Q: What does GGA-PBE give for the (111) surface of L12 ZrIr3 in Pm-3m (6.9 Å film)?
A: The work function is 4.8 eV.

Task: estimate the GGA-PBEsol result for the (100) surface of TiVO4 in P-421m (4.6 Å film).
Answer: work function 5.2 eV

Q: What does GGA-PBEsol give for WC-type tantalum nitride(112̄0) (10.2-Å-thick slab)?
A: The work function is 4.5 eV.
In experiments on TaN (phase not stated), the work function is 4.3 eV (film, approximate, gate metal).

Q: What does DFT-LDA give for the (001) surface of CrGeTe2 in Pnnm (8.1 Å film)?
A: The work function is 4.5 eV.

Task: estimate the GGA-PBEsol result for the (100) face of NbAs (niobium arsenide) in I4₁md, tetragonal (5.2-Å-thick slab).
Answer: work function 4.6 eV

Task: estimate the GGA-PBE result for a film with its surfaces parallel to the (112̄0) planes of NbN (niobium nitride) (about 8 Å thick, with zirconium in place of the outermost niobium).
Answer: work function 3.6 eV

Q: What does r²SCAN+SOC give for hexagonal close-packed rhenium(112̄0) (9.7-Å-thick slab)?
A: The work function is 4.5 eV.
When it is measured, the work function is 5.08 eV (single crystal, (11-20) face, clean surface, field emission).

Q: What does GGA-PBEsol give for B2 NiMn(110) in Pm3̄m, cubic (6.1-Å-thick slab)?
A: The work function is 4.7 eV.

Q: What does PBE+D3(BJ) give for a 2D sheet of VSSe in P3m1, trigonal (2L) (remark: doubtful)?
A: The work function is 4.9 eV.

Task: estimate the r2SCAN meta-GGA result for TaWMoP₃(112̄0) in P3m1, trigonal (6.5-Å-thick slab).
Answer: work function 4.4 eV

Task: estimate the GGA-PBE result for InCu₃O₂(100) in P2, monoclinic (13.7-Å-thick slab).
Answer: work function 4.0 eV

Q: What does PW91 give for Ca₂Bi(100) in I4/mmm, tetragonal (12.1-Å-thick slab)?
A: The work function is 3.1 eV.

Task: estimate the RPBE result for the (10-10) surface of Co2AlPb2 in P-3m1 (10.4 Å film).
Answer: work function 3.4 eV

Task: estimate the DFT-LDA result for the (100) surface of C49 TiSi2 in Cmcm (7.0 Å film).
Answer: work function 4.4 eV
In experiments on TiSi2 (Fddd), the work function is 3.95 eV.

Task: estimate the DFT-LDA result for W₂MoSi₆(100) in C2/m, monoclinic (17.6-Å-thick slab).
Answer: work function 4.9 eV

Q: What does AM05 give for HfZrN(100) in Cmmm, orthorhombic (3.7-Å-thick slab)?
A: The work function is 3.2 eV.

Q: What does r2SCAN meta-GGA give for a 2D sheet of 1T-tantalum disulfide in P3̄m1, trigonal (3L)?
A: The work function is 5.2 eV.
Experimentally, TaS2 (P-3m1) has a work function of 5.2 eV.

Task: estimate the DFT-LDA result for ScInN₂(112̄0) in R3̄m, rhombohedral (4.9-Å-thick slab).
Answer: work function 4.5 eV

Task: estimate the GGA-PBEsol result for face-centered cubic lead(001) (14.8-Å-thick slab).
Answer: work function 3.9 eV
Measurements on Pb (Fm-3m) find a work function of 4.04 eV (approximate, photoelectric threshold).

Task: estimate the GGA-PBEsol result for the (10-10) surface of BaTl2 in P63/mmc (9.1 Å film).
Answer: work function 4.0 eV

Q: What does PBE+rVV10L give for NbW₂CrP₂(110) in P4mm, tetragonal (9.0-Å-thick slab) (remark: doubtful)?
A: The work function is 4.8 eV.

Task: estimate the r²SCAN+rVV10 result for a 2D sheet of HfTiSe₂Te₂ in Pm, monoclinic (2L) (remark: doubtful).
Answer: work function 5.0 eV

Q: What does PW91 give for Ti₂CoNiSi₂(100) in Pmn2₁, orthorhombic (5.5-Å-thick slab)?
A: The work function is 4.2 eV.

Task: estimate the GGA-PBE result for Tl₂WCl₆(111) in Fm3̄m, cubic (11.6-Å-thick slab).
Answer: work function 4.5 eV

Q: What does GGA-PBEsol give for the (111) surface of Cu in Fm-3m (12.3 Å film)?
A: The work function is 5.0 eV.
As measured, it has a work function of 4.85 eV ((111) face).

Task: estimate the PBE+D3(BJ) result for a 2D sheet of NiSe (nickel selenide) in P4/nmm, tetragonal (3L).
Answer: work function 4.8 eV

Q: What does WC give for cubic YSn₃(111) (5.4-Å-thick slab)?
A: The work function is 4.0 eV.

Q: What does GGA-PBE give for a film with its surfaces parallel to the (110) planes of CoAl (cobalt aluminide) (about 8 Å thick, with boron in place of the outermost aluminum)?
A: The work function is 4.7 eV.

Q: What does GGA-PBEsol give for ZrNbCN(112̄0) in R3m, rhombohedral (6.4-Å-thick slab)?
A: The work function is 3.5 eV.

Task: estimate the PW91 result for a (110) film of Mo (about 9 Å thick).
Answer: work function 4.8 eV

Q: What does GGA-PBEsol give for the (110) surface of LaB6 in Pm-3m (11.7 Å film)?
A: The work function is 5.0 eV.
Measurements on it find a work function of 2.5 eV (single crystal, (110) face, 298 K, clean, photoelectron spectroscopy).

Task: estimate the GGA-PBE result for La₂Sb(100) in I4/mmm, tetragonal (9.3-Å-thick slab).
Answer: work function 2.8 eV